DFT results

Co2Pd2Pt (space group I4/mmm) by DFT-r2SCAN -> energy above competing phases 14 meV/atom, states at Fermi level 0.68 per eV per atom
MgBe3Po2Te2 (space group Pmm2) by r2SCAN+rVV10 -> density 5.74 g/cm³, energy above competing phases 51 meV/atom, cohesive energy 3.31 eV/atom
Y3BO6 (yttrium oxyborate) (space group Pnma) by DFT-HSE06 -> net magnetic moment 0.00 μB per atom
CeAl4 (space group I4/mmm) by DFT-PBEsol -> formation energy -0.25 eV per atom [experimental value: CeAl4 (phase not stated): formation enthalpy = -39 kcal/mol, or -0.338 eV/atom (298 K)]
Sc5Hg2B8 (space group P-3m1) by DFT-r2SCAN -> density 6.38 g/cm³, energy above competing phases 29 meV/atom, cohesive energy 5.47 eV/atom, states at Fermi level 0.40 per eV per atom
CsAlTaSi2N5 (space group P3m1), (0001) facet by r2SCAN+rVV10 -> surface energy 0.08 J/m²
La3GdW6O23F (space group P1) by DFT-HSE06 -> calculated band gap 1.76 eV
SnCl4 (tin tetrachloride) (space group P2_1/c), (111) facet by r2SCAN+rVV10 -> surface energy 0.10 J/m²
Mo4N3 (space group I4/mmm) by DFT-PBEsol -> formation energy -0.34 eV per atom
GdRhO3 (space group Pnma) by BEEF-vdW -> density 8.39 g/cm³
TiP2 (titanium diphosphide) (space group Pnma), (210) facet by the study of adsorption in BEEF-vdW (on RPBE's structures) -> spread of the adsorption energy of CO over BEEF-vdW's ensemble 0.12 eV
Pt4Sn5 (space group P63/mmc) by BEEF-vdW -> net magnetic moment 0.00 μB per atom
NiCu8Ge3 (space group P63), (11-21) surface, no spin by DFT-r2SCAN -> surface energy 1.17 J/m²
Pb2Ru2O7 (space group Fd-3m), (110) facet by DFT-r2SCAN (remark: perhaps lowered by a distortion) -> surface energy 0.87 J/m²
Ni5Rh2O8 (space group P-1) by r2SCAN+U -> largest atomic moment 1.68 μB, magnetisation 0.00 T, lead of parallel spins over the best other order -46 meV per magnetic atom
Chevrel-phase MgMo3Se4 (space group P-1), (100) surface by DFT-r2SCAN -> adsorption energy of whole H2 in r2SCAN -0.30 eV
Ca2Bi2O7 (space group P3_121) by DFT-r2SCAN -> shear modulus 65 GPa, Young's modulus 164 GPa
Mg2NiIn8 (space group P4/mmm), (001) facet, spin polarisation off by DFT-r2SCAN -> surface energy 0.43 J/m²
Mg4ZnO5 (space group C2/m) by DFT-r2SCAN -> formation energy -2.69 eV per atom
ScNiCu2 (space group Pmmn) by DFT-r2SCAN -> bulk modulus 131 GPa
Cu2WMoO8 (space group P-1) by DFT-HSE06 -> calculated band gap 3.44 eV
Cu7Se4 (space group P-43m) by DFT-r2SCAN -> formation energy -0.10 eV per atom
BeSnN2 (space group P3m1) by DFT-HSE06 -> calculated least direct gap 4.16 eV, calculated band gap with spin-orbit coupling 3.66 eV
Tl2AlF5 (space group P4/mmm) by DD-RSH-CAM with spin-orbit coupling -> calculated band gap 6.58 eV
Ca4Pd4GeSb (space group C2/m) by DFT-r2SCAN -> formation energy -0.85 eV per atom
B2 NiGa by DFT-r2SCAN -> formation energy -0.36 eV per atom [experimental value: formation enthalpy = -89.81 kJ/mol (powder, 298 K, direct synthesis calorimetry)]
CuZnSiP5 (space group I-4) by DD-r2SCANH with spin-orbit coupling -> excess of the least direct gap over the band gap by DD-r2SCANH 0.03 eV
ZrSiO4 (zirconium silicate) (space group I4_1/amd), nitrogen atom occupying an oxygen lattice site by r2SCAN, against HSE06's band edges -> defect's donor level, below the conduction-band bottom 5.08 eV, defect's acceptor level, above the valence-band top 2.52 eV, depth of N's deepest level 2.52 eV
BaLa2GeS2 (space group P-3m1) by r2SCAN+rVV10 -> volume 29.6 Å³ per atom
Re7CN2 (space group P6_3/mmc) by DFT-r2SCAN -> net magnetic moment 0.00 μB per atom
MgSc8In22TcS48 (space group R3) by DFT-r2SCAN (remark: the magnetic order is undecided) -> largest atomic moment 1.99 μB, magnetisation 0.02 T, lead of parallel spins over the best other order 0.0 meV per magnetic atom
Si2O3S (space group C2/m) by r2SCAN+rVV10 -> formation energy -2.40 eV per atom